Simulation summary

Compound  Symmetry  Case  lab value  Method  Remark  Result
In2GaAlO6  #8  -  -  MACE-MPA-0 (machine-learned potential)  -  V/N 12 Å³/atom
Cr2ZrCN2  I4mm  -1.2% biaxial strain in the (001) plane  -  r²SCAN+rVV10  -  total magnetic moment per atom 0.9 μB/atom
In2Ga2NSb3  #160  -  -  revPBE  -  density of states N(E) averaged over approximately E_F ± 0.2 eV 0.181 states/eV per atom
SrCd2F6  #164  -  -  DFT (PBEsol)  -  ρ 5.645 g/cm3; mean nearest-neighbour distance 2.327 Å; cell parameter a 3.910 Å; length of lattice vector c 9.475 Å; ⟨d_NN⟩ (Cd site, 8-fold coordination) 2.355 Å
trigonal Se  P3221  -0.8% biaxial strain in the (0001) plane  unstrained Se (P3121): volume 27.26 Å³/atom (diffraction)  PBEsol+D3  -  V/N 23 Å³/atom
Al2B3N3P2  Cm  at 15 GPa  -  r2SCAN meta-GGA  -  V/N 9 Å³/atom
SnPbO2  #36  under biaxial strain of +4.5% in the (001) plane  -  GW (G0W0 from PBE)  -  computed minimum direct band gap 2.008 eV
tetragonal tungsten silicide  -  -  -  DFT (PBEsol)  -  density of states N(E) averaged over approximately E_F ± 0.2 eV 0.090 states/eV per atom
Ta2VC3  #71  -  -  rev-vdW-DF2  -  computed band gap 0.0 eV
Fe7Co5Ni2  #10  under biaxial strain of +2% in the (001) plane  -  PET-OMat-S (machine-learned potential)  -  strain energy 5.683 meV atom⁻¹; mean in-plane stress σ_∥ (positive = tensile) 4.162 GPa
lacunar spinel V4AlS8  #216  -  -  MACE-MPA-0 (machine-learned potential)  -  V/N 18 Å³/atom
chalcopyrite magnesium silicon arsenide  #122  -  -  rVV10  -  V/N 24 Å³/atom
FeSi-type ruthenium monosilicide  -  +3% biaxial strain parallel to (001), zero out-of-plane strain  unstrained RuSi (P213): band gap 0.26 eV (electrical transport)  TPSS  doubtful: the gap is so narrow that the bands may be crossed or inverted  computed minimum direct band gap 0.311 eV
ZrWO5  Pmc21  -  -  rev-vdW-DF2  -  V/N 16 Å³/atom
CsLaCrO4  #129  -  -  PBE+U  -  highest spin moment of any atom 2.100 μ_B
K4GaTaCl12  #166  using the K4InTaCl12 cell parameters  -  HSE06 hybrid DFT  -  computed band gap 2.7 eV
RuPt3GeSi3  #6  -  -  PET-OMat-S (machine-learned potential)  -  E_form -0.6 eV/atom
alpha-manganous sulfide  #225  -  density 3.99 g/cm³ (α, pycnometry), a = 5.223 Å (rock salt, 298 K, X-ray diffraction)  DFT (PBE)  not the ground state  ρ 4.390 g/cm3; mean nearest-neighbour distance 2.543 Å; cell parameter a 5.087 Å; ⟨d_NN⟩ (Mn site, 6-fold coordination) 2.543 Å
ScAs2S4I  #123  using the ScSb2S4I cell parameters  -  r2SCAN meta-GGA  -  computed band gap 0.0 eV
NbMo  #65  under biaxial strain of -1% in the (001) plane  -  SCAN  -  V/N 16 Å³/atom
Hf2ZrS2Se4  -  2D form, biaxial in-plane strain ε = +2%  -  r2SCAN meta-GGA  -  electron affinity (EA) 5.0 eV
Zr2NS  P4/mmm  -  -  SevenNet-0 (machine-learned potential)  -  lowest Γ-point phonon frequency excluding acoustic modes (imaginary reported as negative) -157.9 cm^-1
NbWTe4  #187  -  -  rev-vdW-DF2  -  E_form -0.2 eV/atom
Ga2AlAs3  R3  -  -  DFT (PBEsol)  -  average electron effective mass 0.04 m₀